{"formula": "HfSiO4", "sg": "I41/amd", "case": "-2% biaxial strain in the (110) plane", "xc": "PBEsol", "remark": "without LO-TO splitting", "highest zone-center phonon [cm-1]": 1036, "expt.": "unstrained HfSiO4 (I41/amd): highest zone-centre phonon 1022 cm⁻¹ (powder, Raman spectroscopy)"}